First-principles data

HSEsol predicts that BaAuIn2Ge (I4mm) has a calculated E_gap of 0.0 eV.
r²SCAN+D3(BJ)-ATM gives orthorhombic HfTi2Sb(010) (Cmcm) (10.0 Å film) a surface energy per unit area of 1.9 J m-2.
DFT-PBEsol gives a (101) surface slab of LaRu2Sb2 (about 8 Å thick (on the ordered crystal's own axes)) an a-axis length of 4.404 Å, a unit-cell parameter b of 11.90 Å, an avg. NN distance r_NN of 2.608 Å and an out-of-plane distance between the outermost atoms of 7.463 Å.
DFT-PBEsol predicts that Ba_{La} in rhombohedral LaScB2O6 (R-3) (1 in 4) has a calculated largest energy gap near the Fermi level of 4.499 eV and a calculated HOMO-LUMO gap of 0.000 eV.
hybrid DFT (HSE06) predicts that cubic antiperovskite Sr3NBi has a calculated largest energy gap near the Fermi level of 0.938 eV and a calculated HOMO-LUMO gap of 0.938 eV. When it is measured, the optical gap is 0.89 eV (at an unstated temperature, by diffuse reflectance, on a powder).
DFT-PBEsol predicts that Mo substituting for Ta in TaCo7 (Fm-3m) (1 in 4) has a substitution energy of 0.6 eV.
hybrid DFT (HSE06) gives trigonal RaSb2O6(11-20) (P-31m) (8.0 Å film) a calculated E_g (direct) of 3.950 eV.
DFT-PBEsol gives Ba_{Sr} (9-fold site) in tetragonal Sr4Nb3O10 (I4/mmm) (1 in 8) a substitution energy of 0.2 eV.
rev-vdW-DF2 gives As_{S} in trigonal Pt2SSeTe2 (P-3m1) (1 in 6) a substitution energy of -0.2 eV.
DFT-PBEsol gives monoclinic Mg8Ru3RhIr2Au2 (Pm) (remark: doubtful: the average over energy may be far from the value at the Fermi level itself, and can even change the other way) an average DOS within approximately ±0.4 eV of the Fermi level of 0.906 states/eV per atom.
BEEF-vdW gives triclinic ScHf5N5 (P-1) an average DOS within approximately ±0.4 eV of the Fermi level of 0.333 states/eV per atom.
hybrid DFT (HSE06) gives monoclinic Rb2TiBr4I2(010) (C2/m) (11.2 Å film) a calculated E_gap of 2.4 eV.
r²SCAN+rVV10 gives monoclinic Bi2In2STe5 (P2/m) (remark: doubtful: it includes the strain energy of another functional's geometry) a formation energy from the elements of -0.3 eV/atom.
hybrid DFT (HSE06) predicts that O_{C} (site 1 of 2) in monoclinic Ti6C3N2 (C2/m) (1 in 9) has an average DOS within approximately ±0.4 eV of the Fermi level of 0.268 states/eV per atom.
DFT (LDA) gives monoclinic MgZn5STe4Se (Pm) (remark: doubtful: it includes the strain energy of another functional's geometry) a mixing energy relative to MgZn5SSe5 and MgZn5STe5 in the Pm structure of 15.06 meV atom⁻¹.
DFT (LDA) gives a sheet of PbMnBr4 (P2/m) (2 layers) a conduction band minimum below the vacuum level of 4.2 eV.
DFT (r2SCAN) gives CrB-type niobium monoboride a formation energy from the elements of -0.9 eV/atom.
DFT (r2SCAN) gives the (100) surface of TaSi2C3 (I-4m2) (6.3 Å film) a surface energy per unit area of 1.9 J m-2.
HSE12s gives monoclinic Tl6SePo2(001) (C2/m) (8.2 Å film) a calculated E_gap of 0.2 eV.
HSE03 predicts that tetragonal ThFe2Ge2(101) (I4/mmm) (3.8 Å film) has a magnetic moment of 1.0 μB/atom.
DFT-PBEsol gives monoclinic ZrTa5Ru6 (P2/m) an average DOS within approximately ±0.4 eV of the Fermi level of 0.703 states/eV per atom, a Voigt–Reuss–Hill shear modulus of 84.43 GPa, an isotropic Young's modulus in the Voigt–Reuss–Hill (VRH) scheme of 228.5 GPa, a Poisson's ratio (Voigt–Reuss–Hill average) of 0.353, a polycrystalline longitudinal sound velocity of 5.128 km/s and a S-wave velocity of the polycrystalline material of 2.443 km/s.
SCAN+rVV10 gives rhombohedral GaAl3As2Sb2 (R3m) a calculated HOMO-LUMO gap of 0.000 eV.
PET-OMat-S (machine-learned potential) gives monoclinic MnFe5Ni6 (C2/m) a Voigt–Reuss–Hill shear modulus of 78.93 GPa, an isotropic Young's modulus in the Voigt–Reuss–Hill (VRH) scheme of 201.9 GPa, a Poisson's ratio (Voigt–Reuss–Hill average) of 0.279, a polycrystalline longitudinal sound velocity of 5.530 km/s, a S-wave velocity of the polycrystalline material of 3.062 km/s and a Debye temperature from elastic constants of 452.8 K.
vdW-DF3-opt1 predicts that orthorhombic MgLaNO(100) (Pca21) (14.2 Å film) has a calculated E_gap of 1.5 eV.
DFT (r2SCAN) gives cubic Mg2RhAu (Fm-3m) an average DOS within approximately ±0.4 eV of the Fermi level of 0.369 states/eV per atom.
DFT-PBEsol gives Fe_{Mn}^{×} in orthorhombic MnFeB2 (Amm2) (24-atom cell, from the pure elements) an E_form of 0.2 eV.
DFT (r2SCAN) predicts that monoclinic Pt2Co4NiIr3Al10 (Cm) has an average DOS within approximately ±0.4 eV of the Fermi level of 0.239 states/eV per atom, a spin polarisation in the vicinity of the Fermi level of 39.75 % and a highest spin magnetic moment among all atomic sites of 1.298 Bohr magnetons.
DFT (r2SCAN) predicts that a neutral Hf-on-Ga antisite in Hf10Ga6C (P-31m) (34-atom cell) has an average outward movement of the atoms coordinating the defect site of 0.013 Å and a largest atomic shift in the host crystal of 0.195 Å.
PET-OMat-S (machine-learned potential) predicts that the (001) surface of MnRu3 (Pmmn) (9.2 Å film) has a surface energy per unit area of 2.6 J m-2.
DFT (r2SCAN) gives orthorhombic YGaCu2O4 (Imm2) a CBM effective mass of 0.64 m₀.
r²SCAN+D3(BJ) predicts that monoclinic Ti2VSe6 (C2/m) has an average distance d_avg from Ti to the 6 nearest atoms of 2.536 Å.
DFT (r2SCAN) predicts that rhombohedral Ga4AlP3As2(11-20) (R3m) (5.9 Å film) has an ionization energy of 5.6 eV.